{"formula": "tetragonal CrPt3Zn2", "sg": "P4/mmm, #123", "xc": "DFT-PBE", "total magnetic moment per atom [μ_B/atom]": 0.00}
{"formula": "monoclinic FFe6O7", "sg": "Cm, #8", "xc": "r2SCAN+U", "cell volume per atom [Å3/atom]": 11.1}
{"formula": "triclinic Ge2P2Zn", "sg": "P1, #1", "xc": "DFT-r2SCAN", "volumetric mass density [g cm⁻³]": 4.42, "ΔE vs. competing phases [meV per atom]": 22, "cohesive energy [eV/atom]": 3.41}
{"formula": "rhombohedral CuLiO2", "sg": "R-3m, #166", "case": "double counting: following, kelvin: 600", "xc": "PBEsol+DMFT at 600 K, paramagnetic", "DMFT spectral gap in the paramagnetic state [eV]": 2.3, "largest screened local moment along one axis from paramagnetic DMFT [Bohr magnetons]": 1.6, "maximum instantaneous local moment along a single axis (DMFT) [Bohr magnetons]": 1.68}
{"formula": "cubic RhTeTi6", "sg": "Pm-3, #200", "xc": "DFT-PBE", "formation energy from the elements [eV/atom]": -0.39}
{"formula": "triclinic NiO10Sb2Si2", "sg": "P-1, #2", "xc": "r2SCAN+U", "formation energy from the elements [eV/atom]": -2.12}
{"formula": "rhombohedral Li4P2Sr", "sg": "R-3m, #166", "xc": "a fit to the RPA's screening (on r2SCAN's bands)", "range-separation parameter μ [Å⁻¹]": 1.16}
{"formula": "rhombohedral MgNiO2", "sg": "R-3m, #166", "xc": "r2SCAN+U", "volumetric mass density [g cm⁻³]": 5.18, "ΔE vs. competing phases [meV per atom]": 15}
{"formula": "orthorhombic AuCuI2", "sg": "Cmme, #67", "xc": "r2SCAN+rVV10", "total magnetic moment per atom [μ_B/atom]": 0.00}
{"formula": "trigonal AlW2", "sg": "P-3m1, #164", "xc": "DFT-PBE", "total magnetic moment per atom [μ_B/atom]": 0.00}
{"formula": "orthorhombic B3FeMn2Nb3", "sg": "Cmcm, #63", "xc": "DFT-r2SCAN", "maximum local moment m_max [Bohr magnetons]": 3.79, "ferromagnetic stabilization energy relative to the lowest competing magnetic order [meV per magnetic atom]": -194.3}
{"formula": "monoclinic O6Ti2U", "sg": "C2/m, #12", "xc": "r2SCAN+U", "cell volume per atom [Å3/atom]": 12.6, "experimental value": "volume 12.45 Å³/atom (diffraction)"}
{"formula": "orthorhombic Li11N5Sr2", "sg": "Cmmm, #65", "xc": "PBEsol, at 300 K with vibrations", "PBEsol volume at 300 K including vibrational effects [Å3/atom]": 13.30}
{"formula": "orthorhombic O6TlVW", "sg": "Ima2, #46", "xc": "DFT-r2SCAN", "total magnetic moment per atom [μ_B/atom]": 0.00}
{"formula": "monoclinic O7P2V2", "sg": "C2/m, #12", "xc": "r2SCAN+U", "volumetric mass density [g cm⁻³]": 3.71, "ΔE vs. competing phases [meV per atom]": 23}
{"formula": "orthorhombic Au4Sc3Zn2", "sg": "Amm2, #38", "xc": "DFT-r2SCAN", "volumetric mass density [g cm⁻³]": 10.58, "ΔE vs. competing phases [meV per atom]": 11, "cohesive energy [eV/atom]": 3.90, "electronic density of states at the Fermi level N(EF) [per eV per atom]": 0.69}
{"formula": "tetragonal Cd3Se4Tl2", "sg": "P-4m2, #115", "xc": "r2SCAN+rVV10", "formation energy from the elements [eV/atom]": -0.59}
{"formula": "LaMnGe2", "sg": "Cmcm", "xc": "DFT-r2SCAN", "formation energy from the elements [eV/atom]": -0.68}
{"formula": "Sm2Rh11", "sg": "P-3m1", "xc": "DFT-PBE", "shear modulus μ [GPa]": 67, "E [GPa]": 178}
{"formula": "rhombohedral La2MgO6Zr", "sg": "R-3, #148", "xc": "derived from the RPA on formation and cohesion (on PBEsol's orbitals)", "formation energy per oxygen atom in the random phase approximation [eV]": -5.83}
{"formula": "tetragonal Fe6TaV", "sg": "P4/mmm, #123", "xc": "DFT-r2SCAN", "formation energy from the elements [eV/atom]": -0.05}
{"formula": "triclinic FFeNiO2", "sg": "P-1, #2", "xc": "r2SCAN+rVV10", "total magnetic moment per atom [μ_B/atom]": 0.60}
{"formula": "trigonal B3Li2N3Se", "sg": "P321, #150", "xc": "DFT-r2SCAN", "total magnetic moment per atom [μ_B/atom]": 0.00}
{"formula": "rhombohedral BCsF2O3Zn2", "sg": "R32, #155", "xc": "DFT-HSE06", "calculated direct gap Eg^dir [eV]": 5.90, "volumetric mass density [g cm⁻³]": 3.62, "ΔE vs. competing phases [meV per atom]": -18}
{"formula": "monoclinic AgCl5Li4", "sg": "C2/m, #12", "xc": "DFT-r2SCAN", "cell volume per atom [Å3/atom]": 17.9}
{"formula": "YMnIn", "sg": "Pnma", "xc": "DFT-r2SCAN", "maximum local moment m_max [Bohr magnetons]": 4.13, "magnetic polarization J [T]": 0.00, "absolute DOS spin polarization at EF [%]": 0.0, "ferromagnetic stabilization energy relative to the lowest competing magnetic order [meV per magnetic atom]": -27}
{"formula": "cubic CoFeGeNb", "sg": "F-43m, #216", "xc": "DFT-r2SCAN", "formation energy from the elements [eV/atom]": -0.17}
{"formula": "MnVO3", "sg": "R-3", "xc": "DFT-PBE", "formation energy from the elements [eV/atom]": -1.97}
{"formula": "MnZnSb", "sg": "P21/m", "xc": "DFT-r2SCAN", "cell volume per atom [Å3/atom]": 18.9}
{"formula": "Rb3MnH5", "sg": "I4/mcm", "xc": "r2SCAN+rVV10", "volumetric mass density [g cm⁻³]": 2.88, "ΔE vs. competing phases [meV per atom]": -16, "cohesive energy [eV/atom]": 2.21}
{"formula": "tetragonal Gd2ScSi2", "sg": "P4/mbm, #127", "xc": "DFT-r2SCAN", "total magnetic moment per atom [μ_B/atom]": 0.00}
{"formula": "hexagonal CoTe", "sg": "P6_3/mmc, #194", "xc": "r2SCAN+rVV10", "cell volume per atom [Å3/atom]": 18.3}